{"compound": "CsSe₂O₆", "space_group": "#227", "method": "LDA", "density of states within about 0.4 eV of the Fermi energy [states/eV per atom]": 0.085}
{"compound": "Mg₂CdPAs", "space_group": "#156", "method": "SevenNet-l3i5 (machine-learned potential)", "remark": "without LO-TO splitting", "ω_max(Γ) [cm^-1]": 287}
{"compound": "Pb₂HfTiO₆", "space_group": "#160", "method": "LDA", "remark": "doubtful: it includes the strain energy of another functional's geometry", "ΔEf [eV atom⁻¹]": -2.74}
{"compound": "SrMg₂Sb₂", "space_group": "#164", "method": "PET-MAD-S 1.6 (machine-learned potential)", "cell volume per atom [Å3/atom]": 30.3, "observed": "volume = 29.96 Å³/atom (diffraction)"}
{"compound": "Sn4SSe3", "space_group": "P-1", "method": "HSE06", "remark": "doubtful: the step to a band edge, which was taken from another method's bands, may not hold here", "computed bandgap energy [eV]": 0.00, "observed": "Sn4SSe3 (alloy, Pnma): band gap = 0.99 eV (77 K)"}
{"compound": "InAl₅N₆", "space_group": "#156", "system": "at 5 GPa", "method": "HSE06@PBE", "computed bandgap energy [eV]": 2.69}
{"compound": "fluorite-type Al₂Cu", "method": "WC", "density of states within about 0.2 eV of the Fermi energy [states/eV per atom]": 0.282, "Fermi-surface average of vF [10⁵ m/s]": 11.42}
{"compound": "Li₂Mn₃VO₈", "space_group": "#12", "method": "PBE", "cell volume per atom [Å3/atom]": 10.1}
{"compound": "Al₂SeS", "space_group": "#31", "method": "LAK", "computed bandgap energy [eV]": 2.29}
{"compound": "ZrMoN₂", "space_group": "#164", "method": "MACE-MPA-0 (machine-learned potential)", "modulus of rigidity (Hill average) [GPa]": 110.0, "VRH-averaged elastic modulus E [GPa]": 291.2, "elastic stiffness coefficient c11 [GPa]": 376.3, "elastic stiffness coefficient c12 [GPa]": 178.9, "elastic stiffness coefficient c13 [GPa]": 224.7, "elastic stiffness coefficient c33 [GPa]": 501.1}
{"compound": "Zr₂TiN₃", "space_group": "#164", "method": "PBEsol", "ΔEf [eV atom⁻¹]": -1.89}
{"compound": "YAlAs2", "space_group": "P4/mmm", "method": "LDA", "B0 [GPa]": 81}
{"compound": "Mn₂ZnS₃", "space_group": "#71", "system": "+4.5% uniaxial strain along [001]", "method": "LDA", "remark": "not the ground state", "density of states within about 0.2 eV of the Fermi energy [states/eV per atom]": 0.592, "spin polarization near the Fermi level [%]": -22.78, "largest on-site spin moment [μ_B]": 3.717}
{"compound": "RuCuAl₂", "space_group": "#38", "system": "-3% biaxial strain in the (001) plane, other dimensions held", "method": "PBEsol", "average nearest-neighbor distance [Å]": 2.501, "minimum distance from Cu to its nearest neighbors [Å]": 2.521, "distance from Cu to its farthest first-shell neighbor [Å]": 2.993}
{"compound": "Sr₃HfTiO₇", "space_group": "#107", "system": "-2.4% biaxial strain in the (001) plane", "method": "PBEsol", "cell volume per atom [Å3/atom]": 13.2}
{"compound": "CrNbO4", "space_group": "I-4m2", "method": "TPSS", "remark": "doubtful: it includes the strain energy of another functional's geometry", "ΔEf [eV atom⁻¹]": -2.25}